Computed values

1. Ga$_3$AlN$_2$P$_2$ [No. 35]: r²SCAN mean atomic volume 15.3 Å3/atom
2. Cu$_8$SnSi [No. 83]: HSE mean atomic volume 12.9 Å3/atom
3. Au2In2SnSb [R3m]: r²SCAN-L mean atomic volume 25.5 Å3/atom
4. Cu5In [R32]: r²SCAN+SOC mean atomic volume 13.0 Å3/atom
5. Lu$_2$PtAl$_3$ [No. 166]: r²SCAN mean atomic volume 18.3 Å3/atom
6. TiPt$_2$ [No. 71]: HSE mean atomic volume 15.1 Å3/atom
7. Ba$_2$SrIn$_3$Sn$_3$H$_3$ [No. 146]: mBEEF mean atomic volume 26.5 Å3/atom
8. IrAuIn2 [Fm-3m]: GGA-PBEsol mean atomic volume 17.8 Å3/atom
9. Ba$_2$Ca$_2$Au$_4$As$_3$P [No. 8], at p = 1 GPa: HSE mean atomic volume 24.0 Å3/atom
10. CsNaOsO$_4$ [No. 82]: r²SCAN mean atomic volume 23.4 Å3/atom
11. Na$_2$LaTlI$_6$ [No. 146], at p = 1 GPa: r²SCAN mean atomic volume 40.8 Å3/atom
12. Fe$_4$Cu$_5$ [No. 139]: HISS (remark: doubtful: it relaxed to a cell whose proportions differ from the given one's by over 8%) mean atomic volume 13.0 Å3/atom
13. Cs$_3$TeO$_4$Cl [No. 215]: r²SCAN mean atomic volume 30.4 Å3/atom
14. Ba$_2$SeH$_2$ [No. 164]: r²SCAN mean atomic volume 27.4 Å3/atom
15. NiIn$_2$ [No. 225]: SCAN mean atomic volume 19.2 Å3/atom
16. Y$_2$CoPtC [No. 123]: rSCAN mean atomic volume 17.5 Å3/atom
17. Ru$_2$PtAl$_3$ [No. 10]: rev-vdW-DF2 mean atomic volume 13.7 Å3/atom
18. triclinic CaGe$_2$O$_5$: HSE mean atomic volume 11.4 Å3/atom [experimental value: volume = 11.35 Å³/atom (diffraction)]
19. zinc-blende BeS, +2% (111) biaxial strain: GAM mean atomic volume 15.3 Å3/atom
20. Sc$_2$ZrN$_2$ [No. 71]: GGA-PBEsol mean atomic volume 13.8 Å3/atom
21. CuHg$_2$InTeS$_3$ [No. 1]: HSE mean atomic volume 25.7 Å3/atom
22. MgHfO3 [Cmcm]: DFT-LDA mean atomic volume 10.7 Å3/atom
23. Mo$_3$Ni [No. 65]: DFT-LDA mean atomic volume 13.8 Å3/atom
24. SnSi$_5$C$_6$ [No. 156], -2.4% (0001) biaxial strain: r²SCAN mean atomic volume 10.8 Å3/atom
25. Au$_4$Cu [No. 139]: HSE12 mean atomic volume 16.5 Å3/atom
26. SbSO [No. 139], ε_[110] = +2%, uniaxial: HISS mean atomic volume 17.3 Å3/atom
27. VCr$_3$ [No. 71]: GGA-PBEsol mean atomic volume 11.5 Å3/atom
28. WNbSiGe [Pmm2]: r²SCAN mean atomic volume 16.0 Å3/atom
29. CaAs2 [P21/m]: SevenNet-l3i5 (machine-learned potential) mean atomic volume 23.6 Å3/atom
30. RbCsPtF$_6$ [No. 149]: SevenNet-0 (machine-learned potential) mean atomic volume 23.3 Å3/atom
31. RbSnInCl$_6$ [No. 149]: WC mean atomic volume 33.9 Å3/atom
32. Rb$_3$K$_2$AgSb$_2$ [No. 166]: revPBE0 mean atomic volume 41.6 Å3/atom